We ran DFT (PBE) on TiW2Al in Fm-3m, no. 225 and found that its density of electronic states g(E) within roughly 0.2 eV on either side of the Fermi level is 1.532 states/eV per atom and its mean magnitude of the group velocity on the Fermi surface is 2.691 10⁵ m/s.

We ran DFT (r2SCAN) on Hg3S2Se in P3m1, no. 156 and found that its E_form is -0.2 eV atom⁻¹.

We ran DFT (r2SCAN) on L10 NiCu and found that its mean atomic volume is 11 A^3/atom.

When 2H delafossite AgAlO2 ((0001)-plane biaxial strain: +1.5%, cell clamped out of plane) is calculated with DFT (PBEsol) (remark: doubtful), the direction-averaged hole mass mh (harmonic mean) is 2.295 m0.

We ran GFN1-xTB (tight binding) on SnSi5Ge6 in Pm, no. 6 (+0.8% uniaxial strain parallel to [100]) (remark: doubtful: the gap is so narrow that the bands may be inverted) and found that its average electron effective mass is 0.33 m0.

When CSi7 in P3m1 (at 6 GPa) is calculated with SCAN, the density of electronic states g(E) within roughly 0.2 eV on either side of the Fermi level is 0.089 states/eV per atom.

We ran PET-MAD-S 1.6 (machine-learned potential) on Ti3Ta5C4 in P3m1, no. 156 (remark: without LO-TO splitting) and found that its ω_max(Γ) is 653 1/cm.

We ran PBE+D3 on Cd3HgSe2Te2 in Pmm2, no. 25 (remark: doubtful: the gap is so narrow that the bands may be inverted) and found that its direction-averaged hole mass mh (harmonic mean) is 0.066 m0.

When Zr2VN3 in C2/m, no. 12 ((001) in-plane biaxial strain of -1%) is calculated with DFT (PBEsol), the theoretical VBM–CBM gap is 0.0 eV.

When a sheet of KI (using the TlI cell parameters) is calculated with PW91, the electron affinity is 1.9 eV.

When Pb3Zn2SeTe4 in C2/m is calculated with DFT (r2SCAN), the E_form is -0.4 eV atom⁻¹.

When TiRuO4 in P-42_1m, no. 113 (-0.5% uniaxial strain parallel to [001]) is calculated with DFT (r2SCAN), the density of electronic states g(E) within roughly 0.4 eV on either side of the Fermi level is 0.468 states/eV per atom.

Experiment gives CdZnSe2 (alloy, F-43m) a band gap of 2.1 eV (experimental value quoted from Adachi's 2009 compilation). When CdZnSe2 in P3m1, no. 156 is calculated with GW (G0W0@PBE), the theoretical minimum direct energy gap is 1.593 eV.

In the lab, K2CaC2O6 (R-3m) shows a = 5.387, c = 18.16 Å (diffraction) and a density of 2.61 g/cm³ (buetschliite). We ran DFT (PBEsol) on bütschliite K2CaC2O6 and found that its lattice constant a is 5.365 Å, its lattice constant c is 18.01 Å, its calculated density is 2.644 g/cm³ and its ⟨dNN⟩ is 1.661 Å.

When InB2N3 in Fmm2, no. 42 is calculated with r2SCAN+rVV10 (remark: doubtful: it includes the strain energy of another functional's geometry), the E_form is -0.4 eV atom⁻¹.

We ran DFT (LDA) on Mo4SSe7 in P3m1, no. 156 and found that its direction-averaged hole mass mh (harmonic mean) is 1.007 m0.

We ran DFT (LDA) on a sheet of SnO and found that its theoretical VBM–CBM gap is 3.0 eV.

When Na2ZnSe2 (Ibam) is measured, the band gap is 2.9 eV (powder, diffuse reflectance). When Na2ZnSe2 in P2_1/c, no. 14 is calculated with HSE06@PBE, the theoretical minimum direct energy gap is 2.565 eV.

We ran DFT (PBEsol) on 2H-CuInO2 in P63/mmc (-3% biaxial strain in the (0001) plane, other dimensions held) and found that its E_strain is 22.81 meV per atom and its direction-averaged in-plane stress σip (positive for tension) is -8.839 GPa.

In the lab, unstrained InS (orthorhombic, Pnnm) shows an electron mass of 0.4 m_e. We ran PBE+D3(BJ) on InS in C2/m, no. 12 ((001) in-plane biaxial strain of +0.5%) and found that its average electron effective mass is 0.27 m0.

When CdZnS2 in R3m, no. 160 is calculated with DFT (PBEsol), the minimum optical phonon frequency ω_min at the Γ point (imaginary modes negative) is 52.17 1/cm.

When Pt4GeSi in C2/m, no. 12 is calculated with DFT (PBEsol), the lattice constant a is 7.270 Å, the lattice parameter b is 3.928 Å, the lattice constant c is 7.292 Å, the calculated density is 15.38 g/cm³, the ⟨dNN⟩ is 2.457 Å and the lattice angle β of the conventional cell is 114.0 °.

Measurements on PbS (Fm-3m) find a shear modulus of 33 GPa (cubic, polycrystal, 293 K, isotropic average from single-crystal data), a Young's modulus of 70.2 GPa (rock salt, ultrasonic sound velocity), a C11 of 124 GPa (300 K), a C12 of 29.8 GPa (300 K) and a C44 of 25 GPa (single crystal). We ran DFT (PBE) on B1 PbS (NaCl-type starting structure) and found that its shear modulus (VRH average) is 31.18 GPa, its Young's modulus (Voigt–Reuss–Hill average) is 78.69 GPa, its C11 is 131.0 GPa, its C12 is 17.17 GPa and its C44 is 20.35 GPa.

Experimentally, unstrained RuO2 (rutile, P42/mnm) has a highest zone-centre phonon of 715 cm⁻¹ (B2g, highest of Raman-active modes only, Raman scattering). We ran GFN1-xTB (tight binding) on RuO2 in P4_2/mnm, no. 136 (-1% uniaxial strain parallel to [001]) (remark: without LO-TO splitting) and found that its ω_max(Γ) is 527 1/cm.